F6InLa (Fm-3m, no. 225), -1% equibiaxial strain in (001)
functional: hybrid DFT (HSE06)
cell volume per atom: 21.0 Å3/atom

Ag3Cu (I4/mmm)
functional: DFT (PBEsol)
cell volume per atom: 15.4 Å3/atom

Ir2ScTa (Cmmm, no. 65)
functional: mBEEF
cell volume per atom: 15.9 Å3/atom

AgAuIn3Sn (Pmm2, no. 25), at 3 gigapascals
functional: r²SCAN+SOC
cell volume per atom: 23.1 Å3/atom

ordered ZrAgAl0.25Ga0.75 (Imm2, no. 44)
functional: DFT (PBEsol)
remark: doubtful: it relaxed to a cell whose proportions differ from the given one's by over 8%
cell volume per atom: 17.9 Å3/atom

ordered Hg0.25Zn0.75S (P-43m, no. 215)
functional: DFT (PBEsol)
cell volume per atom: 20.6 Å3/atom

rock-salt BrNa (Fm-3m, no. 225)
functional: hybrid DFT (HSE06)
cell volume per atom: 26.9 Å3/atom
observed: volume = 26.65 Å³/atom (305 K, diffraction)

Al4CaGa3 (P4/mmm, no. 123)
functional: DFT-LDA
cell volume per atom: 19.0 Å3/atom

Ti2IrGe5 (C222)
functional: rSCAN
cell volume per atom: 15.6 Å3/atom

C2NZr3 (I4/mmm, no. 139)
functional: r²SCAN-L
cell volume per atom: 12.7 Å3/atom

AlAs2In2P (Cm, no. 8)
functional: DFT (PBEsol)
cell volume per atom: 25.4 Å3/atom

AlNSc3 (Pm-3m, no. 221)
functional: DFT (r2SCAN)
cell volume per atom: 17.1 Å3/atom